With B3PW91, we obtain for monoclinic BiSbV₂O₈ (space group No. 3) a calculated min. direct gap of 4.029 eV.
As measured, MgO2 (Pa-3) has an optical gap of 4.41 eV (nanostructure, UV-Vis absorption). With DFT (PBEsol), we obtain for cubic MgO₂ (-1.5% uniaxial strain along [001]) a calculated min. direct gap of 4.069 eV.
Calculations on ThOsH6 (space group R-3m) (at 2 GPa) with PBEsol0 yield a calculated min. direct gap of 4.414 eV.
With LAK, we obtain for ZrTiPt2Si2 (space group P-4m2) a calculated min. direct gap of 1.435 eV.
In experiments on SnO2 (P42/mnm), the band gap is 3.6 eV (tetragonal). With SCAN, we obtain for rutile SnO₂ a calculated min. direct gap of 1.679 eV.
With DFT (LDA), we obtain for Sn3S5Se (space group P31m) (-1.5% biaxial strain in the (0001) plane) a calculated min. direct gap of 1.430 eV.
Calculations on CsRbLiAlH6 (space group P3m1) with DD-r²SCANH yield a calculated min. direct gap of 5.210 eV.
With HSE06+D3, we obtain for α-CF₄ (at 4 GPa) a calculated min. direct gap of 12.65 eV.